First-principles data

| crystal | symmetry | system | experimental value | functional | remark | result |
|---|---|---|---|---|---|---|
| PdNiGeSi | P2₁/m, #11 | - | - | PBEsol | - | heat of formation -0.5 eV/atom |
| alpha-cesium chloride | - | - | volume 34.84 Å³/atom (diffraction) | revPBE+D3 | - | V/N 39 Å3/atom |
| W₆Mo | C2/m, #12 | - | - | EAM (force field) | without LO-TO splitting | highest-frequency Γ mode without LO–TO splitting 255 1/cm |
| rock-salt hafnium nitride | Fm-3m, #225 | (001) surface plane, 4.5 Å thin film | - | r²SCAN | - | N(E) within ~0.2 eV of E_F 0.447 states/eV per atom |